Simulation summary

When Mg2PI in P3m1 is calculated with DFT-PBE, the average volume per atom is 25.6 Å³ per atom.
We ran MEAM (force field) on Fe in I4/mmm (-0.8% uniaxial strain along [100]) and found that its average volume per atom is 11.7 Å³ per atom. Experiment gives unstrained Fe (Im-3m) a volume of 11.64 Å³/atom (10 K, diffraction).
We ran DFT-PBE on AgPt2YO4 in I4/mmm and found that its average volume per atom is 13.5 Å³ per atom.
When HfOS in P2_13 is calculated with MACE-MPA-0+D3(BJ) (machine-learned potential), the average volume per atom is 14.9 Å³ per atom.
We ran Tersoff (force field) on ordered Si0.5Ge0.5 in P3m1 and found that its average volume per atom is 21.3 Å³ per atom.
When Na5LiTe6 in P-62m is calculated with PET-OMat-S (machine-learned potential), the average volume per atom is 32.3 Å³ per atom.
When Ba2H6CoO6 in P21/c (+2.4% biaxial strain in the (010) plane) is calculated with SevenNet-l3i5 (machine-learned potential), the average volume per atom is 11.4 Å³ per atom. Experiment gives unstrained Ba2H6CoO6 (P21/c) a volume of 10.73 Å³/atom (298 K, diffraction).
We ran PBE+U on Eu12Co6Pb in Im-3 and found that its average volume per atom is 30.6 Å³ per atom.